Q: What does PBEsol+SOC give for Ti₂VAu (space group P4₂/mmc) (remark: doubtful: it includes the strain energy of another functional's geometry)?
A: The formation enthalpy is -0.33 eV per atom.

Q: What does DFT (r2SCAN) give for C54 TiGe₂ (+2% [100] uniaxial strain)?
A: The cell length a is 5.146 Å, the b-axis length is 8.620 Å, the lattice parameter c is 8.691 Å, the ρ is 6.655 g cm⁻³, the average nearest-neighbor distance is 2.618 Å and the minimum first-shell distance around Ge is 2.618 Å.
As measured, TiGe2 (Fddd) has a = 8.618, b = 5.037, c = 8.796 Å (powder XRD, on the paper's own axes). As measured, unstrained TiGe2 (TiSi2 type, Fddd) has a density of 6.69 g/cm³ (X-ray).

Task: estimate the OFR2 result for Ti₂NbVSi₄ (space group Pmmm) (ε_biax = -4.5% in the (010) plane).
Answer: atomic volume 13.5 Å3/atom

Task: estimate the r²SCAN+D3(BJ) result for SrGeF (space group R-3m) (remark: doubtful: it includes the strain energy of another functional's geometry).
Answer: formation enthalpy -2.39 eV per atom

Q: What does TPSS give for LaAlS₃ (space group R-3c) (+3% [1-100] uniaxial strain) (remark: doubtful: the cells may differ in a second way, such as a distortion that only some of them made, so their differences needn't come from the stated change)?
A: The calculated VBM–CBM gap is 1.57 eV.

Task: estimate the DFT-PBEsol result for SmCsSe₂ (space group R-3m).
Answer: calculated VBM–CBM gap 0.00 eV

Q: What does DFT (r2SCAN) give for IrBiSe (space group P213) (+1.6% uniaxial strain along [111])?
A: The hole eff. mass (directional harmonic avg.) is 0.353 m_0, the ΔE vs. the undeformed cell is 2.874 meV atom⁻¹ and the uniaxial stress (tension positive) is 2.710 GPa.

Q: What does hybrid DFT (HSE06) give for WSe₂ (space group P-6m2) (at 8 GPa)?
A: The calculated lowest direct bandgap is 2.325 eV.
As measured, WSe2 (P63/mmc) has a smallest direct gap of 1.69 eV (as the energy of the A exciton, extrapolated to 0 K, by reflectance contrast spectroscopy, on a flake 20 nm thick).

Task: estimate the DFT (r2SCAN) result for La₅Cd₂Sn (space group I4/mcm).
Answer: atomic volume 32.4 Å3/atom

Q: What does HSEsol give for Cd7ZnS6Se2 (space group P3m1)?
A: The calculated lowest direct bandgap is 1.625 eV.

Task: estimate the SG4 result for Al₅GaPAs₂Sb₃ (space group Cm).
Answer: formation enthalpy -0.17 eV per atom

Q: What does DFT (r2SCAN) give for Mn₄Co₂SnSi (space group P-4m2) (constrained to the Mn₄Co₂SiGe lattice) (remark: doubtful)?
A: The net magnetization is 0.75 μB/atom.